formula; space group; case; functional; cell volume per atom [A^3/atom]; experimental value
Al16Os2Re14Si16H; P1; no spin; r2SCAN meta-GGA; 13; -
CsRbLa2Th2Ti2O12; P-4; -; r2SCAN meta-GGA; 15; -
Co2Ni2N; Pmma; -; r2SCAN meta-GGA; 10; -
Hf6In14Sc15CsSe42; R-3; -; r2SCAN+rVV10; 28; -
Ni4Pt3; R-3m; -; r2SCAN meta-GGA; 13; -
LiSbO3; R3c; -; r2SCAN meta-GGA; 10; LiSbO3 (Pnna): volume 10.78 Å³/atom (diffraction)
Co3Be2Al intermetallic; P-3m1; -; r2SCAN meta-GGA; 10; -
ScHfTi2N4 (scandium hafnium titanium nitride); R-3m; -; r2SCAN meta-GGA; 10; -
MnTiO4 (manganese titanium oxide); P4/m; -; r2SCAN+U; 12; -
CuIn31P31I; R3m; no spin; r2SCAN+rVV10; 26; -
Bi12Ga11BO48; Cmmm; -; HSE06 hybrid DFT; 11; -
FeCrO5P; Pnma; -; r2SCAN+U; 11; -